- trigonal KCdCrBr6 (No. 149), +1% biaxial strain parallel to (0001), zero out-of-plane strain: DFT-HSE06 mean distance to the nearest neighbour 2.653 Å, shortest distance from Br to its first shell of neighbours 2.529 Å, longest distance from Br to its first shell of neighbours 2.797 Å
- monoclinic Al3BAs4 (No. 8): DFT-r2SCAN bulk modulus 85 GPa
- orthorhombic PuRuB4 (No. 65), +3% uniaxial deformation along [010]: PET-OMat-S (machine-learned potential) (remark: not the ground state) volume 10 Å³ per atom
- tetragonal TaRu (No. 123): PET-OMat-S (machine-learned potential) volume 16 Å³ per atom [expt.: volume 15.96 Å³/atom (diffraction)]
- tetragonal magnesium orthogermanate (No. 122): DFT-r2SCAN mean electron effective mass 0.37 electron masses
- tetragonal ZnSc2GeN4 (No. 121): DFT-r2SCAN mean electron effective mass 0.31 electron masses
- monoclinic HfAl2F8 (No. 12), +2% biaxial strain parallel to (010), zero out-of-plane strain: DFT-PBEsol calculated smallest direct gap 2.642 eV
- tetragonal KMnSb (No. 129): GW (G₀W₀@HSE06) calculated smallest direct gap 1.800 eV
- rhombohedral ordered AlP0.2As0.8 (No. 166), +3.6% uniaxial deformation along [0001]: PET-MAD-S 1.6 (machine-learned potential) volume 18 Å³ per atom
- zinc-blende manganese telluride: DFT (LDA) (remark: not the ground state) density of states within about 0.2 eV of the Fermi level 0.998 states/eV per atom, mean Fermi velocity 3.040 10⁵ m/s, spin polarisation near the Fermi level -36.06 %, shear modulus (Hill average) 8.15 GPa, Young's modulus (Hill average) 22.53 GPa, elastic constant C11 39.69 GPa [expt.: MnTe (F-43m): Young's modulus 34 GPa (film, nanoindentation on the), C11 50 GPa (film, Brillouin light scattering)]
- La3NOS2 (C2/m): DFT-PBEsol volume 22 Å³ per atom
- Sc8AsP5Se2 (Immm): DFT-HSE06 formation energy -1.8 eV per atom